According to r2SCAN meta-GGA, Cd1 Te5 Zn4 (I-4, #82) has an atomic volume of 29.8 Å^3/atom. At the PET-OMAD-S (machine-learned potential) level, S2 Te1 Zn3 (Cmc2_1, #36) shows an atomic volume of 21.8 Å^3/atom. At the r2SCAN meta-GGA level, Hg2Mg4SSe5 (Cm) shows an atomic volume of 26.7 Å^3/atom. In experiments on Bi2Se3 (R-3m), the volume is 28.38 Å³/atom (diffraction). According to HSE06+D3, Bi2Se3 (P-3m1) has an atomic volume of 29.8 Å^3/atom. According to DFT (PBEsol), Cd3ZnTe4 (Cm) has an atomic volume of 32.6 Å^3/atom. At the MACE-MPA-0 (machine-learned potential) level, Ta4IrRuAl6 (P-3m1) shows an atomic volume of 15.6 Å^3/atom. At the PET-OMAD-S (machine-learned potential) level, Ca3 Ga2 O6 (I4/mmm, #139) shows an atomic volume of 12.2 Å^3/atom. At the DFT (PBEsol) level, Ba2 Ca1 F18 Ti3 (Immm, #71) shows an atomic volume of 20.2 Å^3/atom. At the DFT (PBEsol) level, As1 Cd2 Ge2 P3 (C2, #5) shows an atomic volume of 22.8 Å^3/atom. According to r2SCAN meta-GGA, Ge7 Si1 Zr4 (Cm, #8) has an atomic volume of 18.1 Å^3/atom. At the TM level, Ge3 O8 Pb1 (P2, #3) (remark: doubtful: the cell isn't fully relaxed) shows an atomic volume of 10.4 Å^3/atom. Experiment gives Lu5Ir2 (C2/c) a volume of 23.72 Å³/atom (diffraction). At the PET-MAD-S 1.6 (machine-learned potential) level, Lu5Ir2 (C2/c) shows an atomic volume of 24.0 Å^3/atom. At the rVV10 level, Mg1 O8 Pt3 (R-3m, #166) shows an atomic volume of 12.2 Å^3/atom. According to PET-OMat-S (machine-learned potential), Sn2Si4CGe5 (R3) has an atomic volume of 21.7 Å^3/atom. At the rVV10 level, Mo1 Re1 S3 Se1 (Cm, #8) shows an atomic volume of 19.1 Å^3/atom. At the r2SCAN meta-GGA level, F3 Pb1 (I4/mmm, #139) shows an atomic volume of 22.8 Å^3/atom.